DFT results

hcp Au in P63/mmc by EAM (force field) -> compression modulus 166 GPa; vs experiment: Au (cubic, Fm-3m): bulk modulus = 171.7 GPa (298 K, adiabatic)
HgZnSeTe in R3m by GGA-PBEsol -> compression modulus 51 GPa
Ge<sub>5</sub>C<sub>3</sub> in P-43m, cubic, at the lattice parameters of Si<sub>5</sub>C<sub>3</sub> by DFT-LDA -> compression modulus 235 GPa
BaCa<sub>2</sub>Ti<sub>3</sub>O<sub>9</sub> in Cmmm, orthorhombic by rigid-ion Morse (force field) -> compression modulus 172 GPa
Fe<sub>2</sub>Co<sub>3</sub>Pt in Cmmm, orthorhombic by EAM (force field) -> compression modulus 226 GPa
Ga2AlSb3 in P3m1 by PET-OMat-S (machine-learned potential) -> compression modulus 47 GPa
B2 HfPt in Pm-3m, cubic by MACE-MPA-0 (machine-learned potential) -> compression modulus 171 GPa
MgCo<sub>4</sub>O<sub>5</sub> in I-4m2, tetragonal by rigid-ion Morse (force field) -> compression modulus 119 GPa
L12 NbCo3 in Pm-3m by GGA-PBE -> compression modulus 243 GPa
Ta in Im-3m by revPBE -> compression modulus 197 GPa; vs experiment: bulk modulus = 200 GPa (298 K, isothermal)
CsHgSb in P63/mmc by GGA-PBE -> compression modulus 19 GPa
Be<sub>3</sub>ZnSe<sub>4</sub> in P-43m, cubic by r2SCAN meta-GGA -> compression modulus 76 GPa
ScLiSTe in Pmm2, orthorhombic by GGA-PBEsol -> compression modulus 54 GPa
Hf<sub>2</sub>NCl in P-6m2, hexagonal by PET-OMat-S (machine-learned potential) -> compression modulus 125 GPa
Au2BiScO4 in P-3m1 by MACE-MPA-0 (machine-learned potential) -> compression modulus 99 GPa
MoNbCN in P4/mmm by PET-OMat-S (machine-learned potential) -> compression modulus 302 GPa
NiMo in P4/mmm, tetragonal by PET-OMat-S (machine-learned potential) -> compression modulus 229 GPa
Bi2Sb4SeTe8 in Cm by SevenNet-l3i5+D3(BJ) (machine-learned potential) -> compression modulus 38 GPa
Pb<sub>2</sub>TiFeO<sub>6</sub> in P4/mmm, tetragonal by GGA-PBEsol -> compression modulus 172 GPa
Ag in Fm-3m, cubic by GGA-PBEsol (remark: doubtful) -> compression modulus 119 GPa; vs experiment: bulk modulus = 100 GPa (fcc)
Mo<sub>4</sub>CoPtNi<sub>2</sub> in P4/mmm, tetragonal by MACE-MPA-0 (machine-learned potential) -> compression modulus 258 GPa
NiZnGe<sub>2</sub> in P-3m1, trigonal by GGA-PBEsol -> compression modulus 101 GPa
Hf3VAlSi3 in Pm by PET-OMAD-S (machine-learned potential) -> compression modulus 143 GPa
open-framework Si (Si24) by PET-OMAD-S (machine-learned potential) -> compression modulus 78 GPa; vs experiment: bulk modulus = 91 GPa (powder, synchrotron X-ray diffraction in a diamond anvil cell)
GaLuO<sub>3</sub> in C2/m, monoclinic by SevenNet-0+D3(BJ) (machine-learned potential) -> compression modulus 134 GPa
LuScO<sub>2</sub>Br<sub>2</sub> in P4mm, tetragonal by SevenNet-l3i5+D3(BJ) (machine-learned potential) -> compression modulus 45 GPa
ordered Al<sub>0.5</sub>In<sub>0.5</sub> in R-3m, rhombohedral by GGA-PBEsol -> compression modulus 55 GPa
ordered Ta<sub>0.2</sub>Nb<sub>0.8</sub>C in P-6m2, hexagonal by PET-OMat-S (machine-learned potential) -> compression modulus 267 GPa
Cd<sub>2</sub>TiSiO<sub>6</sub> in Fm-3m, cubic by MACE-MPA-0+D3(BJ) (machine-learned potential) -> compression modulus 205 GPa
Ge<sub>4</sub>C in I-4m2, tetragonal by PET-OMat-S (machine-learned potential) -> compression modulus 84 GPa
B2 AuMg in Pm-3m, cubic by SevenNet-l3i5 (machine-learned potential) -> compression modulus 85 GPa
BaZn4Si3 in P4/mmm by SevenNet-l3i5 (machine-learned potential) -> compression modulus 58 GPa